Calculated properties

rhombohedral SnSi7Ge7C (space group R3m) | RPBE (remark: doubtful: it includes the strain energy of another functional's geometry) | ΔE_mix vs. I-4m2 SnSi7Ge8 and I-4m2 SnSi7C8 126.6 meV per atom
monoclinic ordered Sn0.5Ge0.5SSe (space group C2) | PBEsol | effective mass of electrons 0.25 m_0
TaMoS2Se2 (space group P-6m2), Sb substituting for S, under -3% of biaxial strain in the (0001) plane (on the ordered crystal's own axes), 1 in 8 | PET-OMat-S (machine-learned potential) (remark: doubtful: it includes the strain energy of another functional's geometry) | substitutional energy 1.89 eV
tetragonal WNi (space group P4/mmm), (101) face, thickness t = 10.8 Å | PBEsol | density of states within about 0.2 eV of the Fermi energy 0.803 states/eV per atom
tetragonal KLaTi2O6 (space group I-42m), (100) face, thickness t = 8.2 Å | LDA | calculated lowest direct band-gap energy E_dir 2.271 eV
rhombohedral TiTaC2 (space group R-3m) | PBEsol | volume 10.5 Å³/atom
tetragonal Ca2TiSnO6 (space group P4/mmm) | MACE-MPA-0+D3(BJ) (machine-learned potential) | G_Hill 96.94 GPa | polycrystalline Young's modulus (Hill) 246.1 GPa | single-crystal elastic constant C11 304.1 GPa | single-crystal elastic constant C12 134.4 GPa | single-crystal elastic constant C13 98.12 GPa | single-crystal elastic constant C33 329.3 GPa
monoclinic Pt3Se2Te4 (space group Cm) | SevenNet-l3i5 (machine-learned potential) | wavenumber of the lowest-lying optical phonon at the Brillouin zone centre (negative if imaginary) 28.55 cm-1
β-GaSe, atomically thin sheet, 3-layer stack | GLLB-SC | direction-averaged hole mass mh (harmonic mean) 2.921 m_0
orthorhombic AlTaO4 (space group Cmc21) | PBEsol | formation energy -2.76 eV per atom
MgCd2Zn3O6 (space group Cm), neutral O vacancy (site 1 of 6), 36-atom cell, from the pure elements | r2SCAN+D4 | formation energy 2.64 eV
trigonal LiCrAsBr (space group P3m1) | PBE | lattice constant a 3.688 Å | c-axis length 6.632 Å
trigonal Ga2AlP2As (space group P3m1), (11-20) face, thickness t = 5.9 Å | PET-MAD-S 1.6 (machine-learned potential) | γ_surf 0.90 J/m2
tetragonal In2AlAs3 (space group I-4m2), (100) face, thickness t = 8.4 Å | HSEsol | calculated VBM–CBM gap 1.66 eV
monoclinic ordered Cd0.5Zn0.5ClBr (space group Cm) | PBE0@PBE | calculated VBM–CBM gap 5.06 eV
trigonal HfSn3S8 (space group P-3m1), atomically thin sheet, 1 ML | rVV10 | E_vac − E_CBM 6.09 eV
CaHgOS (space group P63mc), under +1.6% of biaxial strain in the (0001) plane (on the ordered crystal's own axes) | HSE06 | calculated widest gap in the density of states around EF 1.754 eV | calculated energy gap between occupied and unoccupied states 1.754 eV
orthorhombic ordered Hf0.5Ti1.5N (space group Amm2), substitutional oxygen impurity at the nitrogen site (ON) (next to 1 Hf and 5 Ti), 1-in-8 replacement | r²SCAN | lattice constant a 3.084 Å | cell length b 7.011 Å | c-axis length 7.253 Å | mean distance between the dopant and its 6 nearest neighbours 2.120 Å | ΔV_atom/V_atom -0.056 %
monoclinic MgLa6In (space group Cm), (010) face, thickness t = 5.6 Å | PBE | workfunction 2.87 eV
monoclinic InSn (space group C2/m), (010) face, thickness t = 5.1 Å | PBEsol | workfunction 4.13 eV
orthorhombic ZrAg5Sn2 (space group Pmm2), substitutional cadmium impurity at the tin site (CdSn) (site 1 of 2), 1-in-8 replacement | r²SCAN | substitutional energy 0.20 eV
rhombohedral CrSiTe3 (space group R-3), substitutional iron impurity at the silicon site (FeSi), 1-in-6 replacement | rev-vdW-DF2 | substitutional energy 1.08 eV
hexagonal HfFe6Ge6 (space group P6/mmm), (10-11) face, thickness t = 11.3 Å | SevenNet-0 (machine-learned potential) (remark: not the ground state) | γ_surf 1.08 J/m2
rhombohedral NaInO2 (space group R-3m), (10-10) face, thickness t = 5.7 Å | HSE06@PBE | calculated VBM–CBM gap 2.09 eV; vs observed: bulk NaInO2 (R-3m): band gap 3.85 eV (powder, diffuse reflectance)